Task: estimate the GFN1-xTB (tight binding) result for B5N4P (R3m) (-4.5% biaxial strain in the (0001) plane).
Answer: calculated band-gap energy 0.00 eV

Q: What does DFT (PBE) give for Sn3SiO8 (P2/m)?
A: The calculated band-gap energy is 1.08 eV.

Task: estimate the r2SCAN+rVV10 result for Nb2TaN3 (Immm).
Answer: calculated band-gap energy 0.00 eV

Task: estimate the PBE+D3 result for MgTe (Fm-3m) (started as P3121).
Answer: calculated band-gap energy 0.43 eV
Experimentally, MgTe (phase not stated) has a band gap of 3.49 eV.

Q: What does PBE0@PBE give for Ga2InN3 (I-4m2)?
A: The calculated band-gap energy is 2.42 eV.

Task: estimate the DFT (PBE) result for VNb2Ta3N6 (Pm) (-1% biaxial strain in the (100) plane).
Answer: calculated band-gap energy 0.00 eV

Task: estimate the HSE06 hybrid DFT result for AlSc2Y3N6 (P2/m).
Answer: calculated band-gap energy 1.23 eV

Task: estimate the HSE06@PBE result for ordered Sn0.5Ge0.5Se2 (I-4) (+1.5% biaxial strain in the (001) plane, other dimensions held).
Answer: calculated band-gap energy 2.23 eV

Task: estimate the HSE06 hybrid DFT result for Al3NSb2 (I-4m2).
Answer: calculated band-gap energy 0.00 eV

Q: What does DFT (PBEsol) give for NbAlSr2O6 (P4/mmm)?
A: The calculated band-gap energy is 2.34 eV.

Q: What does DFT (PBE) give for Pt3Ir (P4/mmm) (+2.4% shear strain between [100] and [001])?
A: The calculated band-gap energy is 0.00 eV.

Task: estimate the HSE06 hybrid DFT result for Cs3MnBr5 (I4/mcm).
Answer: calculated band-gap energy 4.92 eV

Q: What does rSCAN give for a sheet of Y3Se4?
A: The calculated band-gap energy is 0.00 eV.

Q: What does SCC-DFTB (tight binding) give for BC8 Si?
A: The calculated band-gap energy is 0.00 eV.
In experiments on it, the band gap is 0.03 eV (BC8, direct).

Q: What does HSE06 hybrid DFT give for anduoite (RuAs2)?
A: The calculated band-gap energy is 1.09 eV.
As measured, RuAs2 (Pnnm) has a band gap of 0.69 eV (powder, temperature-dependent resistivity).

Q: What does HSE06@PBE give for Ga2TeSe (P3m1) (+1.6% uniaxial strain along [11-20], other dimensions held)?
A: The calculated band-gap energy is 0.30 eV.
In the lab, GaTe0.5Se0.5 (alloy, monoclinic, C2/m) shows a band gap of 1.8 eV (nanostructure, photoluminescence).

Task: estimate the TASK result for GeSb2Se2Te2 (Imm2) (remark: doubtful: the step to a band edge, which was taken from another method's bands, may not hold here).
Answer: calculated band-gap energy 0.00 eV

Task: estimate the HSE06 hybrid DFT result for SnTiS4 (P-3m1).
Answer: calculated band-gap energy 1.07 eV

Q: What does DFT-LDA give for NiPtZr2Si4 (Pm) (+1% biaxial strain in the (001) plane)?
A: The calculated band-gap energy is 0.00 eV.

Q: What does HSEsol give for BaB2ZrO6 (R-3) (-1% biaxial strain in the (0001) plane)?
A: The calculated band-gap energy is 6.32 eV.

Q: What does HSE06@PBE give for cinnabar-type HgO?
A: The calculated band-gap energy is 2.18 eV.
Experimentally, HgO (montroydite, Pnma) has a band gap of 1.9 eV.

Q: What does HSE06 hybrid DFT give for MnCd2SeTe2 (Imm2) (-3% biaxial strain in the (001) plane)?
A: The calculated band-gap energy is 1.37 eV.

Q: What does PW91 give for Zr2CN (C2/m) (+3.6% biaxial strain in the (001) plane)?
A: The calculated band-gap energy is 0.00 eV.

Q: What does GW (G0W0 from LDA) give for hexagonal BN?
A: The calculated band-gap energy is 4.94 eV.
Experiment gives it a band gap of 6.0 eV (hexagonal, direct).

Q: What does DFT (PBEsol) give for Zr2GeO6 (I4/mmm)?
A: The calculated band-gap energy is 0.00 eV.

Q: What does HSE06@PBE give for MoWS3Te (P3m1) (-4.5% biaxial strain in the (0001) plane)?
A: The calculated band-gap energy is 0.90 eV.

Q: What does HSE06@PBE give for Cd2InGa3O8 (R-3m)?
A: The calculated band-gap energy is 2.87 eV.

Task: estimate the DFT (PBEsol) result for monoclinic In2Ge2O7 (-1.5% uniaxial strain along [001]).
Answer: calculated band-gap energy 2.00 eV
Experiment gives unstrained In2Ge2O7 (C2/m) a band gap of 4.43 eV.

Q: What does r2SCAN meta-GGA give for L10 PdMn (P4/mmm) (remark: not the ground state)?
A: The calculated band-gap energy is 0.00 eV.

Task: estimate the r2SCAN meta-GGA result for a 2D sheet of FeNiPBr (+0.8% uniaxial strain in its plane, at right angles to a shortest lattice vector).
Answer: calculated band-gap energy 0.00 eV

Q: What does GW (G0W0 from PBE) give for cubic InP (F-43m)?
A: The calculated band-gap energy is 0.90 eV.
When InP (F-43m) is measured, the band gap is 1.35 eV (cubic (-43m)).

Q: What does SCAN give for ordered PbTe0.5S0.5 (R-3m)?
A: The calculated band-gap energy is 0.80 eV.